{"formula": "Ni₃Al₂Bi", "sg": "P-6m2", "xc": "DFT-LDA", "remark": "doubtful: it includes the strain energy of another functional's geometry", "enthalpy of formation [eV atom⁻¹]": -0.29}
{"formula": "half-Heusler ZrRuTe", "xc": "DSH", "computed minimum direct energy gap [eV]": 1.526}
{"formula": "MgLa₂GeO₆", "sg": "R-3", "case": "+2% uniaxial strain along [11-20]", "xc": "DFT (PBEsol)", "strain energy per atom [meV atom⁻¹]": 3.220, "tension-positive uniaxial stress [GPa]": 4.554}
{"formula": "InGa₂", "sg": "C2/m", "xc": "HISS", "electronic density of states near the Fermi level (within about 0.4 eV) [states/eV per atom]": 0.360}
{"formula": "SrSnO3", "sg": "R-3", "xc": "DFT (r2SCAN)", "Γ-point frequency of the computational cell's topmost phonon branch [cm⁻¹]": 617.8}
{"formula": "HfSi₂GeS₈", "sg": "Cmm2", "xc": "DFT (r2SCAN)", "softest optical mode frequency at q = 0 (negative if unstable) [cm⁻¹]": -162.8}
{"formula": "Nb₂PtAl₃", "sg": "Cmmm", "xc": "DFT-LDA", "electronic density of states near the Fermi level (within about 0.2 eV) [states/eV per atom]": 0.313}
{"formula": "Nb2TaIr", "sg": "P42/mmc", "xc": "DFT (PBEsol)", "single-crystal elastic constant C33 [GPa]": 482.0, "single-crystal elastic constant C44 [GPa]": 87.82, "isotropic Poisson ratio (VRH)": 0.297, "polycrystalline P-wave velocity [km s⁻¹]": 5.377, "transverse acoustic velocity v_T in polycrystalline form [km s⁻¹]": 2.889, "Θ_D (elastic) [K]": 375.8}
{"formula": "Ca₄Pt₂FeNiN₂", "sg": "I4/mmm", "case": "+0.8% biaxial strain in the (001) plane", "xc": "DFT (r2SCAN)", "remark": "without LO-TO splitting", "top zone-centre optical mode [cm⁻¹]": 840}
{"formula": "PdAuSn", "sg": "I4mm", "xc": "SevenNet-0 (machine-learned potential)", "mean atomic volume [Å^3/atom]": 18.8}
{"formula": "tetragonal BaO2", "sg": "I4/mmm", "case": "-3% uniaxial strain along [100]", "xc": "DFT (r2SCAN)", "remark": "without LO-TO splitting", "top zone-centre optical mode [cm⁻¹]": 909, "observed": "unstrained BaO2 (I4/mmm): highest zone-centre phonon = 843 cm⁻¹ (powder, Raman)"}
{"formula": "Ir₇Ga", "sg": "Fm-3m", "xc": "DFT (PBEsol)", "enthalpy of formation [eV atom⁻¹]": -0.07}
{"formula": "Cu₂In₂STeSe₂", "sg": "C2", "xc": "PET-MAD-S 1.6 (machine-learned potential)", "transverse acoustic velocity v_T in polycrystalline form [km s⁻¹]": 1.929, "Θ_D (elastic) [K]": 220.6}
{"formula": "Sn4Ge7Si", "sg": "P3m1", "case": "-2% biaxial strain in the (0001) plane", "xc": "hybrid DFT (HSE06)", "mean atomic volume [Å^3/atom]": 25.7}
{"formula": "InAl₅As₃P₃", "sg": "P3m1", "xc": "SevenNet-l3i5 (machine-learned potential)", "mean atomic volume [Å^3/atom]": 22.9}
{"formula": "RhNiCu6", "sg": "P4/mmm", "xc": "HISS", "computed band-gap energy [eV]": 0.00}
{"formula": "LiGaSn", "sg": "Fmmm", "xc": "DFT (PBEsol)", "enthalpy of formation [eV atom⁻¹]": -0.15}
{"formula": "Cs₂SiCl₆", "sg": "Fm-3m", "xc": "DFT (PBEsol)", "enthalpy of formation [eV atom⁻¹]": -1.65}
{"formula": "Y2AlInI8", "sg": "P-1", "xc": "rVV10", "harmonic average of the effective mass of holes over crystal directions [m₀]": 0.427, "VRH shear modulus G [GPa]": 7.52, "polycrystalline Young's modulus (Hill) [GPa]": 19.21, "Γ-point frequency of the computational cell's topmost phonon branch [cm⁻¹]": 176.2, "formation energy referenced to the C2/m phases of YAlI₄ and YInI₄ [meV atom⁻¹]": 1.932, "isotropic Poisson ratio (VRH)": 0.277}
{"formula": "BaLuO₆I", "sg": "P312", "case": "+3% biaxial strain in the (0001) plane, other dimensions held", "xc": "DFT (PBEsol)", "softest optical mode frequency at q = 0 (negative if unstable) [cm⁻¹]": 77.48}
{"formula": "Ag3NbSeTe3", "sg": "R3m", "xc": "DFT (r2SCAN)", "mean atomic volume [Å^3/atom]": 27.0}
{"formula": "Ca3Cd2Cu2As4", "sg": "P-3m1", "case": "-2.25% biaxial strain in the (11-20) plane", "xc": "HISS", "computed minimum direct energy gap [eV]": 1.382, "strain energy per atom [meV atom⁻¹]": 9.099, "average of the two in-plane principal stresses (tension taken as positive) [GPa]": -3.086}
{"formula": "SrMgHfPt2", "sg": "F222", "xc": "mBEEF", "electronic density of states near the Fermi level (within about 0.4 eV) [states/eV per atom]": 0.628}
{"formula": "Ga₅N₃O₃", "sg": "Pmm2", "xc": "r²SCAN50", "mean atomic volume [Å^3/atom]": 12.0}